Simulation summary

Crystal; Symmetry; System; Theory; Remark; Result; expt.
ZnSiN2; P3m1; at 1.5 GPa; PBE; -; volume 10.7 Å³/atom; -
orthorhombic ThAl; Cmcm; +3.6% [100] uniaxial strain; r2SCAN+rVV10; -; volume 27.0 Å³/atom; -
trigonal Sn4BNS2; P-3m1; -; PBE; doubtful: it includes the strain energy of another functional's geometry; formation energy per atom 0.31 eV atom⁻¹; -
W2S3Se; -; freestanding sheet, same cell size and shape as Ti2S3Se; HSE06; doubtful; ionization potential (IP) 5.55 eV; -
NaAgNb2O6; R3; -; PBE0@PBE; -; calculated direct band gap 4.961 eV; -
rhombohedral AgAsSe2; R-3m; external pressure of 1.5 GPa; PW91; -; DOS near E_F (about ±0.2 eV) 0.119 states/eV per atom; -
monoclinic Ni3Au4; Cm; ISPIN = 1; WC; -; volume 14.5 Å³/atom; -
vanadium diselenide; -; freestanding sheet; PBEsol; -; "average nearest-neighbour interatomic distance 2.476 Å; thickness between the outermost atoms 3.193 Å; unit-cell edge length a 3.277 Å; mean bond length between the V site and its 6 nearest neighbours 2.476 Å"; -
Mg2ZnO3; Immm; -; GW (G0W0@PBEsol); -; calculated band gap 4.66 eV; -
orthorhombic lutetium tantalate; Cmmm; -; PBE; -; volume 13.0 Å³/atom; LuTaO4 (P2/c): volume = 11.92 Å³/atom (diffraction)
nickel dibromide; -; freestanding sheet, same cell size and shape as NiCl2; PBE; -; largest atomic spin magnetic moment 1.393 μB; -
orthorhombic KNiInF6; Imma; -; PBE+U; -; volume 17.4 Å³/atom; -